Computed values

Task: estimate the DSH result for cubic Mg6TiO8 (space group Fm-3m, #225) (under uniaxial strain of -1.5% in the [001] direction).
Answer: computed bandgap 7.74 eV

In experiments on unstrained Ta2O5 (phase not stated), the band gap is 4.0 eV.
Task: estimate the hybrid DFT (HSE06) result for orthorhombic Ta2O5 (space group Cmmm, #65) (strained +3% in shear between [001] and [100]).
Answer: computed bandgap 3.67 eV

Task: estimate the r2SCAN+rVV10 result for RbK2ReO4 (space group I-4) (-0.8% biaxial strain in the (001) plane).
Answer: computed bandgap 2.51 eV

Task: estimate the hybrid DFT (HSE06) result for Ga8SbP7 (space group F-43m).
Answer: computed bandgap 1.59 eV

Task: estimate the r2SCAN+rVV10 result for rhombohedral GeSb2S2Te2 (space group R3m, #160) (remark: doubtful: the gap is so narrow that the bands may be crossed or inverted).
Answer: computed bandgap 0.02 eV

Q: What does B3PW91 give for trigonal Mg3Pb2HgS6 (space group P3m1, #156) (at the lattice parameters of Mg3Cd2HgS6)?
A: The computed bandgap is 1.93 eV.

Task: estimate the DFT (PBEsol) result for FeBe3 (space group P4/mmm) (-1.6% uniaxial strain along [110]) (remark: not the ground state).
Answer: computed bandgap 0.00 eV

Q: What does DFT (LDA) give for monoclinic Ga2AlP2As (space group Cm, #8)?
A: The computed bandgap is 1.21 eV.

Task: estimate the DFT (LDA) result for FeNbF6 (space group Fm-3m) (+1% biaxial strain in the (001) plane, other dimensions held).
Answer: computed bandgap 0.00 eV

Experimentally, HfSe2 (phase not stated) at ambient pressure has a band gap of 1.13 eV (single crystal, 298 K, indirect, E perpendicular to c, optical transmission).
Q: What does LMBJ give for rhombohedral HfSe2 (space group R-3m, #166) (under 2 GPa pressure)?
A: The computed bandgap is 0.82 eV.

As measured, N2 (Pa-3) has an optical gap of 8.5 eV (film, 6 K, VUV absorption).
Q: What does rev-vdW-DF2 give for N (space group C2/c) (-2% uniaxial strain along [001])?
A: The computed bandgap is 7.20 eV.

Measurements on unstrained CaO (Fm-3m) find a band gap of 6.9 eV (direct, optical).
Task: estimate the rev-vdW-DF2 result for CaO (under uniaxial strain of +0.8% in the [110] direction).
Answer: computed bandgap 3.65 eV

Q: What does MS1 give for tetragonal ScHfIr2 (space group P4/mmm, #123)?
A: The computed bandgap is 0.00 eV.

Q: What does revTPSS give for trigonal TiVS2Se2 (space group P-3m1, #164)?
A: The computed bandgap is 0.00 eV.

Task: estimate the DFT (LDA) result for monoclinic Cd2HgZnTe4 (space group Pm, #6).
Answer: computed bandgap 0.42 eV

In the lab, PbS0.5Se0.5 (alloy, Fm-3m) at ambient pressure shows a band gap of 0.33 eV (300 K).
Q: What does LDA (VWN) give for Pb2SSe (space group I41/amd) (at 1 GPa)?
A: The computed bandgap is 0.20 eV.

Q: What does PBEsol+SOC give for tetragonal LaFeNiSi2 (space group I-4m2, #119)?
A: The computed bandgap is 0.00 eV.

Measurements on Cs2ZrBr6 (Fm-3m) find an optical gap of 3.76 eV (nanostructure, UV-visible absorption onset).
Q: What does hybrid DFT (HSE06) give for vacancy-ordered double perovskite Cs2ZrBr6 (space group Fm-3m)?
A: The computed bandgap is 4.03 eV.

Q: What does hybrid DFT (HSE06) give for trigonal GaAlBP3 (space group P3m1, #156) (ε_biax = +0.75% in the (0001) plane)?
A: The computed bandgap is 1.77 eV.

Task: estimate the hybrid DFT (HSE06) result for YTlSe2 (space group R-3m).
Answer: computed bandgap 1.80 eV

Task: estimate the DFT (r2SCAN) result for Ti3V3Al2C4 (space group P-3m1) (on the lattice of Ti3Ta3Al2C4).
Answer: computed bandgap 0.00 eV

Q: What does B1WC give for CsK3Te2 (space group P-4m2)?
A: The computed bandgap is 2.75 eV.

Q: What does hybrid DFT (HSE06) give for rhombohedral Sr2BiNbO6 (space group R-3, #148)?
A: The computed bandgap is 3.04 eV.

Q: What does DFT (PBEsol) give for Cd2SnO4 (space group Pbam) (+2.4% biaxial strain in the (100) plane)?
A: The computed bandgap is 0.40 eV.

Task: estimate the DD-RSH-CAM result for rhombohedral ScIn3O6 (space group R3, #146) (at the lattice parameters of YIn3O6).
Answer: computed bandgap 4.33 eV

Task: estimate the GW (G0W0@r2SCAN) result for tetragonal BaScSiF (space group P4/nmm, #129) (ε_biax = -1.5% in the (100) plane).
Answer: computed bandgap 1.70 eV

Task: estimate the HSEsol result for rhombohedral In4AlNSb4 (space group R3m, #160).
Answer: computed bandgap 0.00 eV

Task: estimate the hybrid DFT (HSE06) result for rhombohedral NaN3 (initial space group R-3m).
Answer: computed bandgap 5.45 eV

Task: estimate the HSE12 result for monoclinic AlBN2 (space group Cm, #8) (ε_biax = +0.5% in the (010) plane).
Answer: computed bandgap 3.96 eV

Task: estimate the QSGW result for tetragonal LiBSnO4 (space group I-4, #82).
Answer: computed bandgap 6.76 eV

Q: What does hybrid DFT (HSE06) give for trigonal CaBePH (space group P3m1, #156)?
A: The computed bandgap is 1.80 eV.

Q: What does GW (G0W0@PBEsol) give for monoclinic K2HfCl2I4 (space group C2/m, #12)?
A: The computed bandgap is 4.06 eV.